α-PbBiVO₅ (P = 5 GPa) was studied in PBEsol, where its V/N equals 14 Å^3/atom.
Within PET-OMAD-S (machine-learned potential), K₄ZnBi₂ (R-3m, #166) is found to have a second-order elastic constant C44 of 3.35 GPa, a Γ-point frequency of the computational cell's topmost phonon branch of 254.7 cm-1, a Voigt-Reuss-Hill Poisson ratio ν_VRH of 0.288, a longitudinal sound speed in the polycrystalline material of 2.341 km s⁻¹, a polycrystalline shear wave velocity of 1.276 km s⁻¹ and a Debye temperature from elastic constants of 120.7 K.
Within AM05, Sn₂Si₃ (Cm, #8) is found to have an average DOS within approximately ±0.4 eV of the Fermi level of 0.098 states/eV per atom.
Within PET-OMAD-S (machine-learned potential), BaSr₃Mg₄ (Im-3m, #229) is found to have a V/N of 36 Å^3/atom.
Experiment gives TaNO (C2/m) a = 12.931, b = 3.874, c = 6.698 Å (powder X-ray diffraction, on the paper's own axes). TaNO (C2/m, #12) (biaxial ε∥ = -0.8%, (001) plane) was studied in r²SCAN, where its cell length a equals 12.96 angstrom, its b-axis lattice constant equals 3.826 angstrom, its lattice constant c equals 6.748 angstrom, its calculated density equals 8.783 g cm⁻³, its mean nearest-neighbour (NN) spacing equals 1.937 angstrom and its shortest Ta nearest-neighbour distance equals 1.902 angstrom.
InAlPAs (R3m, #160) ((0001) plane strained biaxially by +1%, remaining dimensions unchanged) was studied in DSH, where its calculated Eg (direct) equals 1.989 eV.
Within PBEsol, TaNb2Mn (Immm) is found to have an average DOS within approximately ±0.2 eV of the Fermi level of 0.627 states/eV per atom and an average vF of 5.177 10⁵ m/s.
Measurements on GeO2 (amorphous) find an optical gap of 5.6 eV (absorption edge, fused glass). Within HSE06, GeO2 (Ima2) is found to have a calculated VBM–CBM gap of 5.7 eV.
Mg₃InGe₈ (R-3m, #166) was studied in HSE06, where its average DOS within approximately ±0.4 eV of the Fermi level equals 0.213 states/eV per atom.
SrPbSeO₆ (P312, #149) was studied in PET-OMat-S (machine-learned potential), where its GH equals 40.19 GPa, its Young's modulus E in the Hill approximation equals 103.7 GPa, its second-order elastic constant C11 equals 181.0 GPa, its second-order elastic constant C12 equals 89.93 GPa, its second-order elastic constant C13 equals 39.24 GPa and its second-order elastic constant C33 equals 100.1 GPa.
Nb3V2Cr (Cmmm) (+2.4% biaxial strain in the (001) plane) was studied in PET-MAD-S 1.6 (machine-learned potential) (remark: without LO-TO splitting), where its highest optical phonon frequency at Γ equals 241 cm-1.
GaAlNAs (P3m1, #156) (P = 9 GPa) was studied in r²SCAN, where its volume change equals -7.401 %.